DFT results

Within MACE-MPA-0+D3(BJ) (machine-learned potential), GeN$_2$OSi in Cc is found to have a volume of 12.9 Å³ per atom.

In the lab, Si0.5Ge0.5 (alloy, amorphous) shows an optical gap of 1.45 eV (film, hydrogenated a-Si,Ge:H, about 50 at.% Ge, glow discharge, Tauc plot). Within PBE0, a neutral Ge interstitial ($\mathrm{Ge_{i}}$) in ordered Si$_{0.5}$Ge$_{0.5}$ in Pmna ((001)-oriented, in-plane biaxial strain of -3%, supercell size 32 atoms) is found to have a calculated max. energy gap near E$_F$ of 1.019 eV and a calculated HOMO-LUMO gap of 1.019 eV.

A Se substitutional on I ($\mathrm{Se_{I}}$) in CaH$_{12}$I$_2$O$_6$ in P321 (1 out of 4) was studied in PBEsol, where its total magnetization of the cell equals 0.999 μ_B and its largest on-site spin moment equals 0.436 μ_B.

Within PBE, GeO$_6$Ti$_2$ in C222 is found to have a calculated VBM–CBM gap of 3.66 eV.

the Nb$_2$O$_5$ (010) surface in Pmmn (12.9 Å thick layer) was studied in LDA (remark: doubtful: it includes the strain energy of another functional's geometry), where its surface energy per unit area equals 0.99 J m⁻².

the Li$_2$MgO$_4$Zr (100) surface in I$\bar{4}$m2 (10.5 Å thick layer) was studied in r²SCAN+D3(BJ)-ATM, where its ionization energy equals 5.43 eV.

Within PBE, Al$_4$LaTi in P6/mmm is found to have an electronic DOS in a window of about ±0.2 eV centered on the Fermi energy of 0.582 states/eV per atom.

Within PBE, Sr substituting for Y (site 3 of 5) in LaY5O9 in Cm (10% Sr) is found to have a lattice parameter a of 14.17 Å, a b lattice parameter of 3.583 Å, a lattice parameter c of 8.836 Å, a doped-site bond distance d$_{avg}$, averaged over the 7 nearest neighbours of 2.560 Å and a ΔV/V (per-atom volumes) of 2.194 %.

Within SCAN, neutral Al on the In site ($\mathrm{Al_{In}}$) in AlCu$_2$InO$_4$ in R$\bar{3}$m (32-atom simulation cell, with respect to the elemental phases) (remark: doubtful: it includes the strain energy of another functional's geometry) is found to have an energy of formation of -4.28 eV.

Within PBE+D3(BJ), Ca2Cd2SbAsI2 in Fmm2 is found to have a highest zone-center phonon frequency of the computed cell of 234.5 cm-1.

S$_2$SeTeV$_2$ in P3m1 was studied in HSE03, where its largest on-site spin moment equals 1.213 μ_B.

Within PBE, the CoPW (001) surface in Pnma (10.1 Å thick layer) is found to have a work function of 4.34 eV.

GeHfO$_8$SiSn in Pm was studied in PBEsol, where its mean nearest-neighbour (NN) distance of germanium for a coordination number of 6 equals 1.925 Å and its mean nearest-neighbour (NN) distance of hafnium for a coordination number of 6 equals 2.047 Å.

Within PBE, a sheet of S$_2$Se$_3$Sn$_3$Te is found to have a lattice parameter a of 3.855 Å, a b lattice parameter of 20.02 Å and an out-of-plane distance between the outermost atoms of 3.530 Å.

A neutral vacancy on the Pd sublattice ($\mathrm{V_{Pd}}$) in δ-Al$_3$Pd$_2$ (supercell of 30 atoms, under aluminum-rich conditions) was studied in PET-MAD-S 1.6 (machine-learned potential), where its energy of formation equals 0.77 eV.

Within PBEsol, neutral Ni on the Fe site ($\mathrm{Ni_{Fe}}$) in awaruite (FeNi$_3$) (32 atoms/cell) is found to have a mean outward NN displacement Δr around the defect of 0.001 Å and a maximum atomic displacement in the host lattice of 0.001 Å.

As measured, Mo2N (I41/amd) has a volume of 11.76 Å³/atom (diffraction). Within PBE, Mo$_2$N in R$\bar{3}$m is found to have a volume of 12.1 Å³ per atom.

A sheet of GeCrTe3 was studied in PBEsol, where its enthalpy of formation equals -0.09 eV per atom.

Within PBEsol, a neutral Li interstitial defect ($\mathrm{Li_{i}}$) in ordered NaBr$_{0.5}$Cl$_{0.5}$ in P4/mmm (32 atoms/cell) is found to have a calculated max. energy gap near E$_F$ of 4.364 eV and a calculated HOMO-LUMO gap of 0.000 eV.

the layered LiMoO$_2$ (11$\bar{2}$0) surface in R$\bar{3}$m (5.5 Å thick layer) was studied in PBEsol, where its surface energy per unit area equals 1.55 J m⁻².

A neutral W-on-Te antisite (site 3 of 6) in a sheet of WMo3Se2Te6 (24-atom cell) was studied in vdW-DF-C09, where its electronic DOS in a window of about ±0.4 eV centered on the Fermi energy equals 0.374 states/eV per atom.

Neutral Se on the Sb site ($\mathrm{Se_{Sb}}$) in a sheet of InSbSe$_3$ (20 atoms/cell) was studied in r²SCAN (remark: doubtful), where its electronic DOS in a window of about ±0.4 eV centered on the Fermi energy equals 0.164 states/eV per atom.

Within HSE03, a neutral S interstitial in Sn2S3Se in P-1 (24-atom cell) is found to have a calculated max. energy gap near E$_F$ of 0.799 eV and a calculated HOMO-LUMO gap of 0.799 eV.

A neutral vacancy on the Ta sublattice ($\mathrm{V_{Ta}}$) (next to 4 Ge, 2 Si and 6 Ta) in ordered TaSi$_{0.5}$Ge$_{0.5}$ in Pmm2 (32 atoms/cell) was studied in PBEsol, where its electronic DOS in a window of about ±0.4 eV centered on the Fermi energy equals 0.495 states/eV per atom.

A sheet of Bi$_2$Te$_3$ in R$\bar{3}$m (thickness of 3 layers) was studied in r²SCAN+rVV10, where its cleavage energy equals 0.30 J m⁻².

Within MACE-MPA-0 (machine-learned potential), the MgO$_3$Si (11$\bar{2}$0) surface in R3c (9.8 Å thick layer) is found to have a surface energy per unit area of 0.89 J m⁻².

In the lab, bulk As2Se3 (phase not stated) shows an optical gap of 1.78 eV (single crystal, 298 K, photon energy where absorption coefficient is 100 cm-1). Within HSE06@PBE, a sheet of As$_2$Se$_3$ in C2/m (thickness of 2 layers) is found to have a calculated VBM–CBM gap of 1.18 eV.

N-melilite (N$_4$O$_3$Si$_3$Y$_2$) was studied in MACE-MPA-0 (machine-learned potential), where its enthalpy of formation equals -2.19 eV per atom.

Within EAM (force field), the (11-20) surface of TiAl4 in R-3m (5.9 Å film) is found to have a surface energy per unit area of 0.99 J m⁻².

A neutral vacancy on the Mg sublattice ($\mathrm{V_{Mg}}$) (5-fold site) in Mg$_4$O$_8$SiSn in P2/m (28 atoms/cell) was studied in PBE, where its calculated max. energy gap near E$_F$ equals 3.007 eV and its calculated HOMO-LUMO gap equals 0.026 eV.

Within PBE, the bcc Ta (110) surface (7.0 Å thick layer) is found to have an average nearest-neighbor distance ⟨d$_{NN}$⟩ of 2.812 Å, a film thickness measured between the outermost atomic centers of 4.538 Å and a minimum interatomic distance of 2.812 Å.

Mg$_4$SeTe$_7$Zn$_4$ in Pm was studied in PBE, where its hole effective mass (harmonic mean over directions) equals 0.331 mₑ and its alloy formation enthalpy from the P3m1 parent compounds MgZnSe$_2$ and MgZnTe$_2$ equals 24.80 meV per atom.